Calculated properties

1. ThSi2 (space group P6/mmm), (11-20) surface: r²SCAN work function 3.70 eV
2. NbV3O20P4 (space group P4): Boltzmann equation in r2SCAN+U+rVV10 share of the lattice thermal conductivity that is tunnelling between modes at 300 K by the Boltzmann equation in r2SCAN+U 6.03 %, mean width of the phonons, as a share of their frequency, in r2SCAN+U at 300 K 1.2 %
3. Sn2Rb2Te3(110) (space group I2_13): r²SCAN (remark: may be polar) surface energy 0.20 J/m²
4. BeO (space group Ima2), temperature: 300, grain: 20: Boltzmann equation in PET-MAD, on a structure that the potential relaxed and DFT didn't mean lattice thermal conductivity at 300 K by the Boltzmann equation in a learned potential 41.22 W/(m K), lattice thermal conductivity in its best direction at 300 K by the Boltzmann equation in a learned potential 57.04 W/(m K), lattice thermal conductivity in its worst direction at 300 K by the Boltzmann equation in a learned potential 28.22 W/(m K), ratio of the best direction's lattice thermal conductivity to the worst's at 300 K by the Boltzmann equation in a learned potential 2.02, mean lattice thermal conductivity with one isotope of each element at 300 K by the Boltzmann equation in a learned potential 41.28 W/(m K), mean width of the phonons, as a share of their frequency, at 300 K by the Boltzmann equation in a learned potential 0.82 %; vs experiment: BeO (P63mc): thermal conductivity = 2.1 W/(cm K) (ceramic, 98% BeO)
5. Si4BC4P (space group R3m): r2SCAN+rVV10 density 3.18 g/cm³, energy above competing phases 63 meV/atom, cohesive energy 6.29 eV/atom
6. CaBi2 (space group Cmcm): rev-vdW-DF2 volume 30.6 Å³ per atom; vs experiment: volume = 30.82 Å³/atom (diffraction)
7. Hf3CN (space group R3m): r²SCAN formation energy -1.28 eV per atom
8. SnAuSc (space group F-43m), temperature: 300: Boltzmann equation in PET-MAD, on a structure that the potential relaxed and DFT didn't mean lattice thermal conductivity at 300 K by the Boltzmann equation in a learned potential 11.71 W/(m K), lattice thermal conductivity in its best direction at 300 K by the Boltzmann equation in a learned potential 11.71 W/(m K), lattice thermal conductivity in its worst direction at 300 K by the Boltzmann equation in a learned potential 11.71 W/(m K), ratio of the best direction's lattice thermal conductivity to the worst's at 300 K by the Boltzmann equation in a learned potential 1.00, mean lattice thermal conductivity with one isotope of each element at 300 K by the Boltzmann equation in a learned potential 11.81 W/(m K), mean width of the phonons, as a share of their frequency, at 300 K by the Boltzmann equation in a learned potential 0.68 %; vs experiment: thermal conductivity = 11 W/(m K) (polycrystal, 295 K, less the electrons' part, flash diffusivity with Dulong-Petit heat capacity)
9. Al11O15N (space group P1): r2SCANh theoretical band gap 5.97 eV
10. BiY3CaSe3 (space group Pm-3m): r2SCAN+rVV10 contrast of the reflectance between polarisations at 555 nm 0 points
11. cristobalite-type BAsO4 (space group I-4): HSE theoretical band gap 6.86 eV
12. Sn2GeAs2 (space group R-3m), compare: mixture: LDA against the same mixture relaxed again energy in LDA above the mixture of its competing phases 62 meV per atom
13. LiAu2 (space group R-3m), (01-15) surface: r2SCAN+rVV10 work function 4.13 eV
14. Cu5AgBe4 (space group P4/m): r²SCAN formation energy -0.01 eV per atom
15. ordered Cd0.8Zn0.2Te (space group R3m): AMSET without the carriers' screening of phonons (r2SCAN's bands fitted to HSE06's, with spin-orbit coupling) mobility with 10¹⁹ electrons per cm³ at 600 K by AMSET 144 cm²/(V s)
16. BaHfB2O6 (space group R-3): r²SCAN density 5.53 g/cm³, energy above competing phases -38 meV/atom, cohesive energy 6.99 eV/atom
17. AlPtNb4Ta2(102) (space group Pmmm): r²SCAN work function 4.22 eV
18. KYMg4Se6 (space group P-3m1), temperature: 300: Boltzmann equation in PET-MAD, on a structure that the potential relaxed and DFT didn't share of the lattice thermal conductivity that is tunnelling between modes at 300 K by the Boltzmann equation in a learned potential 2.00 %, share of the heat-carrying phonons' scattering that is by four-phonon collisions at 300 K by the Boltzmann equation in a learned potential 12.0 %, free path beyond which half of the heat is carried at 300 K by the Boltzmann equation in a learned potential 34.2 nm, lattice thermal conductivity along a at 300 K by the Boltzmann equation in a learned potential 8.99 W/(m K), lattice thermal conductivity along b at 300 K by the Boltzmann equation in a learned potential 8.99 W/(m K), lattice thermal conductivity along c at 300 K by the Boltzmann equation in a learned potential 2.43 W/(m K)
19. MoTaCN (space group P3m1): r²SCAN density 11.85 g/cm³, energy above competing phases 81 meV/atom, cohesive energy 7.18 eV/atom, states at Fermi level 0.11 per eV per atom
20. CoFeThSi2 (space group I-4m2): GGA-PBEsol volume 15.2 Å³ per atom
21. Si2B2O7 (space group Pmn2_1): r²SCAN bulk modulus 89 GPa
22. GdAu3O6 (space group I41/a): HSE (remark: the magnetic order is undecided) magnetic moment 0.70 μB per atom
23. Mg6AsP3 (space group Ia-3): r²SCAN bulk modulus 60 GPa
24. Zr5NCl3 (space group P-3m1): r²SCAN magnetic moment 0.00 μB per atom